Calculated properties

formula, space group, case, method, result, experimental value
Sc2GeSe, Cmcm, (010) surface, r²SCAN, O adsorption energy (r2SCAN) 0.08 eV, -
Sr24WSi7O8, "Pm, monoclinic", -, r2SCAN+rVV10, shear modulus G 36 GPa; Young's modulus (Y) 87 GPa, -
MgNiInRhO6, "R3, rhombohedral", -, r²SCAN, volumetric mass density 6.24 g/cm^3; energy above the convex hull of competing phases 116 meV/atom; energy of cohesion 4.63 eV per atom; DOS at the Fermi level 0.35 per eV per atom, -
NiP3, "Im-3, cubic", -, r²SCAN, compression modulus 127 GPa, -
Ti3TaC4, "Pm-3m, cubic", O as a dilute alloying solute, r²SCAN, solution energy of O on the C site -5.18 eV; E_sol(O_C) at the solubility limit -0.18 eV; volume change per O atom substituting for C -0.2 Å^3, -
HfCo2Si2, "Pbcm, orthorhombic", -, r²SCAN, Fermi velocity (RMS average) 2.75 10⁵ m/s; ωp (E ∥ a) 2.55 eV; plasma frequency along the b axis 3.24 eV; plasma frequency for light polarized along c 2.47 eV, -
Na2Hg2CdS4, "Pbcn, orthorhombic", -, "derived from HSE06, and from the study of doping limits (r2SCAN+rVV10, against HSE06's band edges)", energy difference between the n-type and p-type doping limits 1.19 eV, -
Fe4O5, "Cmcm, orthorhombic", -, r2SCAN+U, compression modulus 189 GPa, bulk modulus = 190 GPa (single-crystal and powder X-ray diffraction in neon)
KZr4Ge4Sb2Te2, "I4/mmm, tetragonal", -, r2SCAN+rVV10, volumetric mass density 6.68 g/cm^3; energy of cohesion 4.82 eV per atom; DOS at the Fermi level 0.255 per eV per atom, -
Be3TeSe2, "Imm2, orthorhombic", -, r2SCAN+rVV10, volumetric mass density 4.61 g/cm^3; energy above the convex hull of competing phases 29 meV/atom; energy of cohesion 4.01 eV per atom, -
Sr5Cr2O7, "Immm, orthorhombic", -, r²SCAN, largest local moment 2.68 μ_B; magnetization 0.00 T; energy gain of the FM state over the most stable alternative spin configuration -270 meV per magnetic atom, -
KMg2V4Si8O24, "C2/m, monoclinic", -, r²SCAN, largest local moment 1.61 μ_B; magnetization 0.00 T; magnitude of the spin polarisation of the Fermi-level density of states 0.00 %; energy gain of the FM state over the most stable alternative spin configuration -6 meV per magnetic atom, -